First-principles data

formula & symmetry & system & observed & functional & remark & volume [Å³/atom] \\
\hline
EuGe2-type barium silicide & - & -1.6% [11-20] uniaxial strain & unstrained BaSi2 (P-3m1): volume 25.20 Å³/atom (diffraction) & DFT (LDA) & - & 23.9 \\
In$_{2}$Al$_{5}$Sb$_{4}$As$_{3}$ & R3m & external pressure of 1 GPa & - & DFT-PBEsol & - & 27.4 \\
ZrGe$_{2}$O$_{6}$ & P-31m & - & - & SevenNet-l3i5 (machine-learned potential) & - & 10.9 \\
barium titanium tin oxide Ba$_{2}$TiSnO$_{6}$ & Fm-3m & external pressure of 6 GPa & - & PET-OMat-S (machine-learned potential) & - & 13.4 \\
CrRh$_{4}$ intermetallic & I4/m & -0.5% [100] uniaxial strain & - & DFT-r2SCAN & - & 13.6 \\
HfZrCS & R3m & - & - & DFT-r2SCAN & - & 15.2 \\
ZnIn3SbTe4 & P1 & - & - & PET-OMat-S+D3(BJ) (machine-learned potential) & - & 33.5 \\
ordered Ga$_{2.5}$Al$_{0.5}$N$_{2}$Sb & Pmm2 & - & - & DFT-PBEsol & - & 15.4 \\
yttrium scandium gallium nitride YSc$_{2}$GaN$_{4}$ & Pmmm & - & - & DFT-r2SCAN & - & 11.8 \\
SnB2TiSe6 & R-3 & - & - & revTPSS & - & 23.4 \\
hexagonal zirconium monophosphide & - & - & ZrP (Fm-3m): volume 18.30 Å³/atom (diffraction) & DFT-PBEsol & - & 18.1 \\
Ta2Ge3 & I4/mmm & - & - & DFT-PBEsol & - & 16.1 \\
ordered Si$_{0.25}$Ge$_{0.75}$S$_{1.5}$Se$_{0.5}$ & P1 & - & - & optB88-vdW & doubtful: it relaxed to a cell whose proportions differ from the given one's by over 8% & 26.0 \\
SiGe & P-6m2 & - & - & MS1 & - & 21.4 \\
silver orthothiophosphate & Pmn2$_{1}$ & - & volume 21.32 Å³/atom (diffraction) & r2SCAN+D4 & - & 21.0 \\
ordered LiMg$_{0.5}$Cd$_{0.5}$Sb & P-4m2 & - & - & DFT (LDA) & - & 23.0 \\